Computed values

Experiment gives Pb (Fm-3m) a volume of 30.32 Å³/atom (diffraction). LAK predicts that fcc metallic lead has a volume of 35.0 Å³/atom.
When TiC (Fm-3m) at ambient pressure is measured, the volume is 10.13 Å³/atom (diffraction). r2SCAN meta-GGA gives rock-salt titanium monocarbide (Fm-3m) (at a pressure of 9 GPa) a volume of 9.8 Å³/atom.
When LiNbO3 (R3c) is measured, the volume is 10.62 Å³/atom (300 K, diffraction). PET-OMAD-S (machine-learned potential) predicts that LiNbO3 (Cmcm) has a volume of 13.8 Å³/atom.
r2SCAN meta-GGA predicts that ZrTaVSi6 (P2) (+0.75% uniaxial deformation along [010]) has a volume of 14.6 Å³/atom.
PET-MAD-S 1.6 (machine-learned potential) gives Hf2TaNbC4 (Cmmm) a volume of 11.7 Å³/atom.
EAM (force field) gives Fe3Co2Ni (Cmmm) (+1.5% uniaxial deformation along [100]) (remark: doubtful: it relaxed to a cell whose proportions differ from the given one's by over 8%) a volume of 11.5 Å³/atom.
SCAN predicts that Fe3CoB4 (Imm2) (+1% uniaxial strain along [100]) has a volume of 7.9 Å³/atom.
MACE-MPA-0 (machine-learned potential) gives Y3TiO6 (P-62m) (ε_biax = -1% in the (0001) plane) a volume of 17.4 Å³/atom.
In experiments on SiO2 (P63/mmc), the volume is 15.23 Å³/atom (diffraction). non-SCC DFTB (tight binding) gives beta-tridymite silicon dioxide a volume of 16.2 Å³/atom.
DFT (PBEsol) gives VSiC2 (P3m1) a volume of 10.8 Å³/atom.
PBE+D3(BJ) gives HfSnS4 (P-3m1) a volume of 22.0 Å³/atom.
PBE+D3(BJ) predicts that AgH4GaO4 (P2/m) (at a pressure of 1 GPa) has a volume of 8.9 Å³/atom.
DFT (PBE) gives In3GaAs4 (P-43m) (+1.6% uniaxial strain along [111]) a volume of 28.3 Å³/atom.
PET-OMAD-S+D3(BJ) (machine-learned potential) predicts that berndtite (tin(IV) sulfide) (P-3m1) (ε_biax = -2.4% in the (0001) plane) has a volume of 20.5 Å³/atom.
As measured, YAlO3 (P63/mmc) has a volume of 12.34 Å³/atom (diffraction). DFT (PBE) predicts that yttrium orthoaluminate (C2/m) has a volume of 12.1 Å³/atom.
PBE+D3(BJ) gives Hf2SSe2Te (P3m1) (ordered P3m1 structure with 30% unlike-atom pairs) a volume of 24.6 Å³/atom.